| Formula | Symmetry | Case | Theory | Remark | Result | measured |
|---|---|---|---|---|---|---|
| Gd15Cu16SbO48 | #8 | - | hybrid DFT (HSE06) | - | density 8.03 g/cm³; energy above competing phases 122 meV/atom | - |
| BaInAlTe4 | P4/nbm | - | DFT (r2SCAN) | - | electronic permittivity by r2SCAN 6.83 | - |
| Sr3Al3N5 | P-1 | - | G0W0@r²SCAN (with r²SCAN's spin-orbit coupling added) | - | computed least direct gap by G0W0 with spin-orbit coupling 3.93 eV; computed excess of the least direct gap over the band gap by G0W0 with spin-orbit coupling 0.19 eV | - |
| wurtzite-stannite Li2CdGeS4 | - | - | HSE06+D3 | - | formation energy -1.00 eV/atom | - |
| BaB2S3O13 | #62 | - | DFT (r2SCAN) | - | formation energy -1.99 eV/atom | - |
| La9Al3N2 | #164 | - | DFT (r2SCAN) | - | formation energy -0.66 eV/atom | - |
| Mn2Co4GaGe | #166 | - | DFT (r2SCAN) | - | formation energy -0.26 eV/atom | - |
| LaCuW2O8 | P-1 | - | DFT (r2SCAN) | - | formation energy -2.47 eV/atom | - |
| Sc2InN | #194 | (10-10) surface | r²SCAN+rVV10 | - | surface energy 1.41 J/m2 | - |
| stannite-type Cu2CdSnTe4 | - | V_Te⁰, Te-rich | r²SCAN+rVV10 | - | formation energy 1.87 eV | - |
| KBiO2 | C2/c | - | hybrid DFT (HSE06) | - | computed band gap 2.72 eV | - |
| NaLaAgSi3 | Fmmm | - | DFT (r2SCAN) | - | bulk modulus 65 GPa | - |
| RuMo17N36 | #8 | (001) surface | DFT (r2SCAN) | may be polar | surface energy 1.70 J/m2 | - |
| MgCu4In | #216 | (100) surface, another cut | DFT (PBEsol) | - | surface energy 1.47 J/m2 | - |
| langasite-type Ba3Fe3SbSi2O14 | - | - | hybrid DFT (HSE06) | the magnetic order is undecided | largest atomic moment 3.85 μB; magnetisation 0.17 T; lead of parallel spins over the best other order -13 meV per magnetic atom | ordered moment = 4.26 μB (for Fe, 1.8 K, neutron powder diffraction) |
| W31Cd | #225 | - | DFT (r2SCAN) | - | bulk modulus 310 GPa | - |
| ZnHf3N2 | #194 | V_Zn⁰, Zn-rich | DFT (r2SCAN) | - | formation energy 2.20 eV | - |
| pre-perovskite PbTiO3 | I4/m | - | hybrid DFT (HSE06) | - | formation energy -2.38 eV/atom | PbTiO3 (macedonite, P4mm): formation enthalpy = -1198.7 kJ/mol (298.15 K) |
| Sr3Co(CN)3 | #176 | O_N | the study of a defect in HSE06 (with r²SCAN+rVV10's lattice and size correction) | - | defect's acceptor level by HSE06, above the valence-band top 1.24 eV; defect's deepest level by HSE06, from the nearer band edge 0.60 eV; dopant donor level below the conduction-band bottom, by HSE06 0.60 eV | - |
| K3NbTe4 | #217 | - | r²SCAN+rVV10 | - | net magnetic moment 0.00 μB/atom | - |
| BaCaZnS3 | #62 | - | hybrid DFT (HSE06) | - | computed band gap 3.22 eV | - |
| ZnBeTe2 | #115 | - | r²SCAN+rVV10 | - | share of the equilibrium shape on {001} 0.0 % | - |
| Zr3O3N2 | #63 | - | r²SCAN+rVV10 | - | bulk modulus 187 GPa | - |
| Ta11PtSi24 | #5 | - | DFT (r2SCAN) | - | volume 14.3 Å³/atom | - |
| Dy2Mo3O12 | #113 | - | hybrid DFT (HSE06) | - | volume 16.9 Å³/atom | - |
| Bi8In4CrNb3O28 | #1 | (-112) surface | DFT (r2SCAN) | perhaps lowered by a distortion | surface energy 0.75 J/m2 | - |
| LiAlSi2O6 | #15 | - | DFT (r2SCAN) | - | density 3.17 g/cm³; cohesive energy 6.18 eV/atom | density = 3.18 g/cm³ (spodumene, natural gem) |
| Co3O2F4 | #14 | (100) surface | r²SCAN+rVV10 | - | semilocal electron affinity 6.10 eV; semilocal ionisation energy 6.53 eV | - |
| GeSiO4 | P3121 | Al on Ge's site | the study of a defect in DD-RSH-CAM (with r²SCAN's lattice and size correction) | - | defect's donor level by DD-RSH-CAM, below the conduction-band bottom 7.54 eV; defect's acceptor level by DD-RSH-CAM, above the valence-band top 3.54 eV; defect's deepest level by DD-RSH-CAM, from the nearer band edge 3.54 eV | - |
| Bi3InSe6 | #6 | - | hybrid DFT (HSE06) | - | computed least direct gap 1.31 eV; computed band gap with spin-orbit coupling 0.59 eV | Bi1.5In0.5Se3 (alloy, R-3m): band gap = 0.6 eV (film, optical) |
| CrSi23O48 | #1 | - | DFT (r2SCAN) | the magnetic order is undecided | net magnetic moment 0.03 μB/atom | - |
| EuMoO4 | I41/a | - | DFT (r2SCAN) | - | elongation of the equilibrium shape 1; flatness of the equilibrium shape 1.21; share of the equilibrium shape on its main form of face 48 %; mean surface energy of the equilibrium shape 0.69 J/m²; formation energy of a 5 nm particle -2.693 eV per atom; sphericity of the equilibrium shape 0.93 | - |